Calculated properties

PET-OMat-S (machine-learned potential) gives monoclinic Au₂Cu₉Ni₃Pt (Cm, monoclinic) an average volume per atom of 12.9 A^3/atom.

In the lab, unstrained MnGaGe (P4/nmm) shows a net moment of 0.553 μB/atom (at 4.2 K, from the saturation magnetisation). WC gives MnGaGe (P4/nmm) (+1.2% biaxial strain in the (001) plane) a net spin moment of 0.56 Bohr magnetons per atom.